With SevenNet-l3i5 (machine-learned potential), we obtain for TiO₂ (titanium oxide) (P4₂/nmc) a lowest optical phonon at the zone centre (negative if imaginary) of 96.80 cm⁻¹.

When LaAlO3 (R-3c) is measured, the refractive index is 2 (at 1240 nm, spectroscopic ellipsometry). When LaAlO3 (perovskite, R-3c) is measured, the electronic permittivity is 4.51 (single crystal, FTIR reflectivity with factorized TO-LO fit). Calculations on LaAlO₃ (lanthanum aluminum oxide) (P3m1) with PBEsol yield a lowest optical phonon at the zone centre (negative if imaginary) of 109.8 cm⁻¹, a mean electronic relative permittivity of 4.673, a long-wavelength refractive index (mean over directions) of 2.162 and a birefringence (extraordinary less ordinary index) of -0.110.

Calculations on ordered PbTe₀.₅S₀.₅ (R3̄m) (biaxial ε∥ = +3%, (0001) plane) with PBE yield a lowest optical phonon at the zone centre (negative if imaginary) of -49.24 cm⁻¹.

Calculations on Hf₄ZnPbC₂ (hafnium zinc lead carbide) (P6̄m2) with MACE-MPA-0 (machine-learned potential) yield a lowest optical phonon at the zone centre (negative if imaginary) of 44.41 cm⁻¹.

With r²SCAN+rVV10, we obtain for Li2PdAl (F-43m) a lowest optical phonon at the zone centre (negative if imaginary) of 202.0 cm⁻¹.

Calculations on InAlSb2 (Pmn21) (-1.5% biaxial strain in the (100) plane) with PBEsol yield a lowest optical phonon at the zone centre (negative if imaginary) of 27.04 cm⁻¹.

With SevenNet-l3i5 (machine-learned potential), we obtain for Sr₂H₂ClBr (P4mm) (sheared by +6.75% between the [110] and [001] axes) a lowest optical phonon at the zone centre (negative if imaginary) of 73.98 cm⁻¹.

With PET-MAD-S 1.6 (machine-learned potential), we obtain for CdZnSi (cadmium zinc silicide) (P6̄m2) a lowest optical phonon at the zone centre (negative if imaginary) of 13.57 cm⁻¹.

Calculations on BeAu4S6 (R-3m) with MACE-MPA-0 (machine-learned potential) yield a lowest optical phonon at the zone centre (negative if imaginary) of -200.0 cm⁻¹.

With rVV10, we obtain for orthorhombic GeSe (biaxial ε∥ = +2%, (100) plane) a lowest optical phonon at the zone centre (negative if imaginary) of 24.17 cm⁻¹.

Calculations on VHf₂NbO₈ (vanadium hafnium niobium oxide) (Cmm2) with MACE-MPA-0 (machine-learned potential) yield a lowest optical phonon at the zone centre (negative if imaginary) of 69.64 cm⁻¹.

Calculations on InLiPCl (R3m) with CHGNet 0.3.0+D3(BJ) (machine-learned potential) yield a lowest optical phonon at the zone centre (negative if imaginary) of 59.45 cm⁻¹.

Calculations on RuPtO₄ (ruthenium platinum oxide) (Cmmm) with PBEsol yield a lowest optical phonon at the zone centre (negative if imaginary) of 65.53 cm⁻¹.

With PBE, we obtain for Cu3HgC (Pm-3m) (+2.4% biaxial strain in the (001) plane, other dimensions held) a lowest optical phonon at the zone centre (negative if imaginary) of 72.58 cm⁻¹.

With PBE, we obtain for LiTe₂O₆ (Fd3̄m) a lowest optical phonon at the zone centre (negative if imaginary) of -180.3 cm⁻¹.

With SevenNet-0 (machine-learned potential), we obtain for TiS₂ (titanium sulfide) (Fd3̄m) (in the unit cell of SnS₂) a lowest optical phonon at the zone centre (negative if imaginary) of -119.3 cm⁻¹.

Calculations on Al2AsSb (P3m1) with PET-MAD-S 1.6 (machine-learned potential) yield a lowest optical phonon at the zone centre (negative if imaginary) of 64.60 cm⁻¹.

With PET-OMat-S (machine-learned potential), we obtain for wurtzite ZnO (P6₃mc) a lowest optical phonon at the zone centre (negative if imaginary) of 96.65 cm⁻¹.

Calculations on ordered Al₀.₂₅In₀.₇₅P (P4̄3m) with LDA yield a lowest optical phonon at the zone centre (negative if imaginary) of 64.15 cm⁻¹.

With PET-OMAD-S (machine-learned potential), we obtain for LaNaO₂ (lanthanum sodium oxide) (R3̄m) (in the unit cell of LaCuO₂) a lowest optical phonon at the zone centre (negative if imaginary) of -175.0 cm⁻¹.

With PBE, we obtain for WLaSrRbO₆ (F4̄3m) a lowest optical phonon at the zone centre (negative if imaginary) of -156.5 cm⁻¹, a mean electronic relative permittivity of 4.589, a long-wavelength refractive index (mean over directions) of 2.142 and a birefringence (extraordinary less ordinary index) of 0.000.

With PET-MAD-S 1.6 (machine-learned potential), we obtain for a two-dimensional structure of GeSe₂ a lowest optical phonon at the zone centre (negative if imaginary) of 84.36 cm⁻¹.

Calculations on intermetallic Mo₄Ag (Fmmm) with EAM (force field) yield a lowest optical phonon at the zone centre (negative if imaginary) of 56.66 cm⁻¹.

With PBEsol, we obtain for NbMo (R-3m) a lowest optical phonon at the zone centre (negative if imaginary) of 175.8 cm⁻¹.